Q: What does PBEsol give for cobalt platinum nickel silicide (CoPt2NiSi4) in Pm ((001) in-plane biaxial strain of +1%)?
A: The calculated band gap E_g is 0.00 eV.

Task: estimate the rev-vdW-DF2 result for Pb3P2As4Cl4 in P3m1 (at 4 GPa) (remark: doubtful).
Answer: DOS near E_F (about ±0.4 eV) 0.193 states/eV per atom

Q: What does SevenNet-l3i5 (machine-learned potential) give for ordered Na3.5Li0.5B2O5 in P1?
A: The average volume per atom is 11.6 Å³/atom.

Q: What does rev-vdW-DF2 give for cubic TiH2 (remark: without LO-TO splitting)?
A: The ω_max(Γ) is 1325 cm-1.

Task: estimate the PBE result for monoclinic AlNbO4 ((100) in-plane biaxial strain of +1.5%).
Answer: strain energy 4.885 meV atom⁻¹ and average in-plane stress (σ_xx + σ_yy)/2 (tensile > 0) 4.374 GPa

Task: estimate the r²SCAN result for ordered Hg0.5Zn0.5S in P63mc.
Answer: lattice constant a 3.973 Å, lattice parameter c 13.22 Å, density ρ 6.064 g/cc and average nearest-neighbor distance ⟨d_NN⟩ 2.387 Å

Task: estimate the rev-vdW-DF2 result for BC8 C.
Answer: average volume per atom 5.6 Å³/atom
Measurements on C (Fd-3m) find a volume of 5.67 Å³/atom (303 K, diffraction).

Q: What does LDA give for ordered AlAs0.25P0.75 in P-43m?
A: The polycrystalline Poisson's ratio ν (Hill average) is 0.273, the Vickers hardness predicted by an empirical model is 6.933 GPa, the polycrystalline P-wave velocity is 7.257 km/s, the polycrystalline shear wave velocity is 4.055 km/s and the Θ_D (elastic) is 491.1 K.

Task: estimate the PBE result for the Fe-Co-Mn compound Fe2CoMn in R-3m (remark: doubtful).
Answer: DOS near E_F (about ±0.2 eV) 1.282 states/eV per atom, average Fermi velocity 3.006 10⁵ m/s, spin polarization around the Fermi energy -9.28 % and largest local spin magnetic moment μ_spin 1.468 μB

Q: What does PBEsol give for rubidium lanthanum tin oxide (RbLaSn2O6) in I-42m (lattice parameters set to KLaSn2O6 values)?
A: The average nearest-neighbor distance ⟨d_NN⟩ is 2.168 Å and the ⟨d⟩ from the Rb site to its 20 NNs is 3.133 Å.

Q: What does PET-OMat-S (machine-learned potential) give for niobium titanium silicide (NbTiSi4) in F222?
A: The lowest zone-center optical phonon frequency (negative if imaginary) is 193.5 cm-1.

Q: What does WC give for iron nitride (FeN) in Fm-3m (lattice parameters set to VN values)?
A: The DOS near E_F (about ±0.2 eV) is 1.157 states/eV per atom, the average Fermi velocity is 3.305 10⁵ m/s, the spin polarization around the Fermi energy is -49.30 % and the largest local spin magnetic moment μ_spin is 2.197 μB.

Task: estimate the MACE-MPA-0 (machine-learned potential) result for PbZrO3 in P4mm (+1.5% biaxial strain in the (001) plane).
Answer: strain energy 3.601 meV atom⁻¹ and average in-plane stress (σ_xx + σ_yy)/2 (tensile > 0) 2.603 GPa

Task: estimate the SCAN result for L10 ZnPt (lattice parameters set to FePt values).
Answer: DOS near E_F (about ±0.2 eV) 0.239 states/eV per atom and average Fermi velocity 12.15 10⁵ m/s

Task: estimate the PBE+U result for lanthanum iron zirconium oxide (La3Fe5ZrO14) in P321.
Answer: magnetization M 0.22 Bohr magnetons per atom

Task: estimate the PBEsol result for magnesium tin oxide (MgSnO2) in P-6m2 (remark: doubtful: the cell is unstable against strain in DFT).
Answer: elastic constant C11 93.56 GPa, elastic constant C12 122.0 GPa, elastic constant C13 66.13 GPa, elastic constant C33 153.8 GPa and elastic constant C44 33.86 GPa

Task: estimate the PBE result for ordered Ga0.5Al0.5P in P-4m2.
Answer: average volume per atom 20.9 Å³/atom

Q: What does AM05 give for ordered HgS0.5Te0.5 in R3m?
A: The average volume per atom is 30.4 Å³/atom.

Q: What does PBE give for scandium niobium oxide (ScNbO4) in Cmmm (ε_[010] = -1.5%, uniaxial)?
A: The calculated smallest valence-to-conduction band gap at the same k-point is 2.226 eV.
Experiment gives unstrained ScNbO4 (monoclinic wolframite-type, P2/c) a band gap of 4.8 eV (powder, UV-vis diffuse reflectance).

Q: What does PBE give for Sb4GaVS10 in Cm?
A: The m_h* (harmonic average over directions) is 0.548 m₀.

Task: estimate the optB88-vdW result for ordered Hf0.5Zr0.5N in C2/m (ε_[100] = +1%, uniaxial).
Answer: DOS near E_F (about ±0.4 eV) 0.317 states/eV per atom

Task: estimate the LAK result for MgZn2S2Se in P3m1 (at 2 GPa).
Answer: calculated smallest valence-to-conduction band gap at the same k-point 2.797 eV

Q: What does LDA give for the Mn-Fe compound MnFe2 in C2/m?
A: The magnetization M is 0.00 Bohr magnetons per atom.

Q: What does r²SCAN give for WMoS2Se2 in Pm (-0.5% biaxial strain in the (001) plane)?
A: The m_h* (harmonic average over directions) is 0.806 m₀.

Q: What does PBE give for WMn in Pm-3m (remark: doubtful)?
A: The incompressibility is 291 GPa.

Task: estimate the PBE0@PBE result for a 2D sheet of ordered InTe0.5Se0.375S0.125 (+3% in-plane biaxial strain).
Answer: calculated smallest valence-to-conduction band gap at the same k-point 2.370 eV

Q: What does revPBE give for chromium telluride (CrTe2) in Pa-3 (collinear AFM, moments changing sign from one (001) plane to the next) (remark: doubtful: it includes the strain energy of another functional's geometry)?
A: The energy relative to the FM-initialized state is 56.00 meV per Cr atom.

Task: estimate the PBEsol result for ScBN2 in P4/mmm.
Answer: incompressibility 219 GPa

Task: estimate the HSE06 result for ordered In0.5Al0.5N in P3m1.
Answer: calculated smallest valence-to-conduction band gap at the same k-point 1.250 eV
In the lab, In0.5Al0.5N (alloy, wurtzite, P63mc) shows an optical gap of 2.56 eV (film, sputtered on sapphire, degenerate n-type 10^20-10^21 cm-3, Burstein-Moss shifted).

Task: estimate the PBEsol result for strontium zinc nitride (SrZn2N2) in P-3m1.
Answer: average volume per atom 13.2 Å³/atom

Task: estimate the PBE result for face-centered cubic Au.
Answer: elastic constant C44 26.23 GPa
Experiment gives it a C44 of 41.5 GPa (fcc, single crystal, 298 K).

Task: estimate the r²SCAN result for eta-AuSn4 in Ccce.
Answer: DOS near E_F (about ±0.2 eV) 0.404 states/eV per atom